First-principles data

When Ba2MgCu3Sb2P2 (space group Pmm2) (1 + 1 superlattice) is calculated with TASK, the mean density of states in a window of roughly ±0.4 eV centred on E_F is 0.142 states/eV per atom.

When Pd2AgZn (space group P4/mmm) is calculated with SCAN, the volume per atom is 14.8 A^3/atom.

When InVO4 (Cmcm) is measured, the volume is 13.53 Å³/atom (diffraction). We ran PET-OMAD-S (machine-learned potential) on InVO4 (space group Cmcm) and found that its volume per atom is 13.6 A^3/atom.

We ran Stillinger-Weber (force field) on rhombohedral Zn2Cd2SeTe3 (space group R3m) (2 + 2 superlattice) and found that its elastic tensor component C44 is 20.87 GPa, its maximum zone-centre vibrational frequency of the computational cell is 292.5 cm⁻¹, its Poisson's ratio (Voigt–Reuss–Hill average) is 0.303, its longitudinal sound speed in the polycrystalline material is 3.761 km s⁻¹, its S-wave velocity of the polycrystalline material is 1.999 km s⁻¹ and its Debye temperature from elastic constants is 215.1 K.

When SnGeSe4 (space group P2221) (4 + 4 superlattice) is calculated with MVS, the strong-absorption onset (α = 10 μm⁻¹) is 2.911 eV, the R(589 nm) is 20.88 %, the 589 nm refractive index is 2.683, the extinction coefficient at 589 nm is 0.000, the 193 nm refractive index is 1.942 and the extinction coefficient at 193 nm is 1.626.

When tetragonal Co2HfGe2 (space group I4/mmm) is calculated with MACE-MPA-0 (machine-learned potential), the shear modulus (VRH average) is 63.52 GPa, the Hill-averaged Young's modulus is 169.7 GPa, the elastic tensor component C11 is 214.6 GPa, the elastic tensor component C12 is 135.0 GPa, the elastic tensor component C13 is 149.9 GPa and the elastic tensor component C33 is 263.9 GPa.

Experiment gives UAsSe (P4/nmm) a volume of 22.11 Å³/atom (diffraction). When UAsSe (space group P4/nmm) is calculated with DFT (PBEsol), the volume per atom is 20.9 A^3/atom.

We ran DFT (PBEsol) on monoclinic In2Ga2P2AsSb (space group C2) (1 + 1 superlattice) and found that its volume per atom is 25.3 A^3/atom.

We ran r2SCAN meta-GGA on tetragonal Hf2Zr2CN2 (space group I-4m2) (1 + 1 superlattice) and found that its volume per atom is 13.8 A^3/atom.

When monoclinic NbVReMoB4 (space group Cm) (1 + 1 superlattice) is calculated with DFT (PBEsol), the volume per atom is 10.0 A^3/atom.

We ran r2SCAN meta-GGA on monoclinic SrMgNiPdSi2 (space group P2/c) (2 + 2 superlattice) and found that its volume per atom is 18.4 A^3/atom.

We ran AM05 on tetragonal SnSiO4 (space group I41/a) and found that its volume per atom is 9.9 A^3/atom.